First-principles data

Q: What does hybrid DFT (HSE06) give for Br3Zn in C2?
A: The calculated smallest direct gap is 3.698 eV, the hole eff. mass (directional harmonic avg.) is 2.726 m₀, the Voigt–Reuss–Hill shear modulus is 3.28 GPa, the E_Hill is 7.77 GPa, the polycrystalline Poisson's ratio ν (Hill average) is 0.184 and the longitudinal sound speed in the polycrystalline material is 1.569 km s⁻¹.

Task: estimate the DFT-PBEsol result for Al2O11Sn4 in P-1.
Answer: calculated smallest direct gap 1.667 eV

Task: estimate the DD-r2SCANH result for Cd3HgSe4 in R3m.
Answer: calculated smallest direct gap 1.026 eV

Task: estimate the mBEEF result for beta-cristobalite SiO2 in I-42d.
Answer: calculated smallest direct gap 6.385 eV
In the lab, SiO2 (P42/mnm) shows an optical gap of 8.75 eV (single crystal, 290 K, optical absorption threshold).